DFT results

DFT-PBEsol run on monoclinic Ga2AlP2Sb (Cm, monoclinic) (remark: without LO-TO splitting) finished: highest optical phonon frequency at Γ = 424 cm-1
DFT-PBEsol run on zinc-blende ZnS (F-43m), at 4.5 GPa (remark: without LO-TO splitting) finished: highest optical phonon frequency at Γ = 304 cm-1; vs experimental value: ZnS (F-43m) at ambient pressure: highest zone-centre phonon 277.5 cm⁻¹ (16 K, Raman scattering)
DFT-PBEsol run on tetragonal LiBSiO4 (I-4, tetragonal), +1.6% equibiaxial strain in (001) (remark: without LO-TO splitting) finished: highest optical phonon frequency at Γ = 976 cm-1
DFT-PBEsol run on tetragonal Mo3NbN4 (P4/mmm, tetragonal) (remark: without LO-TO splitting) finished: highest optical phonon frequency at Γ = 575 cm-1